First-principles data

1. CuWO4 in P2/c: r2SCAN+U calculated least direct gap 1.71 eV
2. orthorhombic Be2Zn3O5 in Pna21: r2SCAN calculated least direct gap 2.97 eV
3. monoclinic CrCu2O5 in C2/c: r2SCAN calculated least direct gap 0.87 eV
4. TiO2-II in Pbcn: HSE06 calculated least direct gap 4.27 eV [observed: TiO2 (anatase, I41/amd): smallest direct gap = 3.98 eV (experiment quoted from earlier work)]
5. RbK2Na6Sb3 in P-3m1: HSEsol calculated least direct gap 1.42 eV, calculated band gap with spin-orbit coupling 1.23 eV, density 3.23 g/cm³, energy above competing phases 2 meV/atom
6. orthorhombic SbSeI in Pnma: HSE06 calculated least direct gap 2.05 eV
7. trigonal Os2Fe2Li2O9 in P-3c1: HSE06 calculated least direct gap 2.39 eV
8. tetragonal Ru2MgO6 in P42/mnm: HSE06 calculated least direct gap 1.47 eV, density 5.66 g/cm³, energy above competing phases 11 meV/atom